DFT (PBEsol) predicts that fluorite-type strontium dichloride has a lowest zone-center optical phonon frequency (negative if imaginary) of 141.1 cm-1, an average high-frequency dielectric constant of 3.017, a long-wavelength index of refraction (isotropic average) of 1.737 and a ne − no of 0.000. In experiments on it, the electronic permittivity is 2.7 (fluorite, 80 K) and the refractive index is 1.65 (at 589 nm).

r2SCAN meta-GGA gives RhNiCuAl₃ intermetallic [#63] a ΔEf of -0.5 eV atom⁻¹.

DFT (PBEsol) predicts that calcite-type iron(II) carbonate (uniaxial [11̄00] strain of +3%) has a magnetic moment per atom of 0.8 μB/atom.

DFT (PBE) predicts that α-dilithium oxide (under biaxial strain of +2% in the (111) plane) (remark: without LO-TO splitting) has a highest optical phonon frequency at Γ of 512 cm-1. In the lab, unstrained Li2O (antifluorite, Fm-3m) shows a highest zone-centre phonon of 520 cm⁻¹ (powder, Raman spectroscopy).

MACE-MPA-0 (machine-learned potential) predicts that CuNi4GaSe8 [F-43m] (-1.5% biaxial strain in the (110) plane) has a volume of 19 A^3/atom.

HSE06@PBE predicts that GeSi₃O₈ [#65] (under biaxial strain of -1.6% in the (001) plane) has a theoretical lowest direct band-gap energy E_dir of 6.152 eV.

PET-MAD-S 1.6 (machine-learned potential) predicts that the zinc bismuth arsenide Zn₆Bi₃As [#166] has a stiffness matrix element C44 of 6.86 GPa, a Poisson's ratio (Voigt–Reuss–Hill average) of 0.436, a longitudinal sound velocity vl (polycrystalline) of 2.824 km/s, a vt (polycrystal) of 0.954 km/s and an elastic-constant Debye temperature TD of 110.0 K.

PBE+D3(BJ) predicts that InGaSe2Te [R3m] has a calculated density of 6.295 g cm⁻³, an average nearest-neighbor distance of 2.726 Å, a lattice parameter along the a axis of 3.862 Å, a lattice constant c of 28.80 Å and a ⟨d⟩ from the In site to its 6 NNs of 2.864 Å.